## ScGa3O6 [R3]
GGA-PBE results
energy of formation: -2.2 eV/atom

## ordered Bi₂Se₀.₅S₀.₅ [P3̄m1]
MACE-MPA-0 (machine-learned potential) results
remark: doubtful: it includes the strain energy of another functional's geometry
energy of formation: -0.2 eV/atom

## CdI2-type FeCl₂
PET-OMat-S (machine-learned potential) results
remark: doubtful: it includes the strain energy of another functional's geometry
energy of formation: -0.9 eV/atom
measured: FeCl2 (trigonal, R-3m): formation enthalpy -342 kJ/mol

## Cu3Au-type PtCu₃
LDA+SOC results
energy of formation: -0.1 eV/atom
measured: formation enthalpy -43.19 kJ/mol (powder, direct synthesis calorimetry)

## CdSe [P3₂21]
PET-MAD-S 1.6 (machine-learned potential) results
energy of formation: -0.7 eV/atom
measured: CdSe (P63mc): formation enthalpy -136.1 kJ/mol, or -0.7053 eV/atom (298 K)

## Ca2FeAl2O6 [P1]
PBE+U results
energy of formation: -2.9 eV/atom

## Gd₄Ni₂PtC₅ [C2/m]
PBE+U results
energy of formation: -0.3 eV/atom

## ordered In₀.₅Sc₀.₅N [P3m1]
DFT-LDA results
energy of formation: -1.1 eV/atom

## ZnY₂SnS₆ [P6̄m2]
PET-OMat-S (machine-learned potential) results
energy of formation: -1.1 eV/atom

## Bi₂MnFeO₆ [R3]
GGA-PBE results
energy of formation: -1.3 eV/atom

## CsTlGe2Cl6 [P4/mmm]
PW91 results
remark: doubtful: it includes the strain energy of another functional's geometry
energy of formation: -1.2 eV/atom

## SnSi3O8 [P3]
GGA-PBE results
energy of formation: -2.4 eV/atom

## MnFe2Co3 [P4/mmm]
GGA-PBE results
energy of formation: 0.1 eV/atom

## AlBN₂ [Pmm2]
rev-vdW-DF2 results
energy of formation: -0.9 eV/atom

## Zr₂TaC [P6₃/mmc]
GGA-PBEsol results
energy of formation: -0.3 eV/atom

## ordered InTa₀.₅Nb₀.₅P₂Cl₂, ultrathin sheet
PET-OMat-S (machine-learned potential) results
energy of formation: -0.5 eV/atom

## CuO [P4/nmm]
rev-vdW-DF2 results
energy of formation: -0.5 eV/atom
measured: CuO (tenorite, C2/c): formation enthalpy -157.3 kJ/mol (298 K)

## Nb₃AsP₂ [Cm], Cm chemical order, 50% hetero-pairs
PBE+D2 results
remark: doubtful: it includes the strain energy of another functional's geometry
energy of formation: -0.9 eV/atom

## ordered GaSe₀.₅S₀.₅ [P6̄m2]
DFT-LDA results
energy of formation: -0.7 eV/atom

## YVN₂Br₂ [R3m]
revPBE results
remark: doubtful: it includes the strain energy of another functional's geometry
energy of formation: -1.0 eV/atom

## KCu₂AuO₂ [Imm2]
MACE-MPA-0 (machine-learned potential) results
energy of formation: -0.5 eV/atom

## Li₂Ag₃ [I4/mmm]
GGA-PBEsol results
energy of formation: -0.2 eV/atom

## CdHgZnS₃ [P3m1]
GGA-PBE results
energy of formation: -0.5 eV/atom

## WVS₄ [P3̄m1]
GGA-PBE results
remark: doubtful: it includes the strain energy of another functional's geometry
energy of formation: -0.9 eV/atom

## GaScO₃ [Cm]
GGA-PBEsol results
energy of formation: -2.7 eV/atom

## C14 Laves phase TiFe2 [P63/mmc]
PET-OMat-S (machine-learned potential) results
energy of formation: -0.3 eV/atom
measured: formation enthalpy -87.4 kJ/mol (hexagonal, 298 K)

## NbV2MoS6 [R3]
GGA-PBEsol results
energy of formation: -0.9 eV/atom

## Pb2HfTiO6 [P4/mmm]
GGA-PBEsol results
energy of formation: -2.5 eV/atom

## Ba₂CaPb₃O₉ [P3̄m1]
DFT-LDA results
remark: doubtful: it includes the strain energy of another functional's geometry
energy of formation: -2.0 eV/atom

## Tm₆CoSi₂S₁₄ [P3]
GGA-PBE results
energy of formation: -1.8 eV/atom

## Y₂In₅N₇ [R3̄m]
PET-MAD-S 1.6 (machine-learned potential) results
energy of formation: -0.5 eV/atom

## SnGe₅ [P2₁]
PET-MAD-S 1.6 (machine-learned potential) results
energy of formation: 0.2 eV/atom